Formula, Space group, Case, Method, Volume [A^3/atom], observed
BrMgN₃Zr₂, No. 123, -, PBEsol, 14.1, -
Au3Mg, Pm-3m, -, PBE, 17.8, Au3Mg (Cmcm): volume 16.92 Å³/atom (diffraction)
O₆SnSr₂Zr, No. 87, +1.5% biaxial strain in the (001) plane, rigid-ion Morse (force field), 14.1, -
ordered Ge₂.₅Si₀.₅N₄, No. 82, -1.5% biaxial strain in the (001) plane, PBE, 11.1, -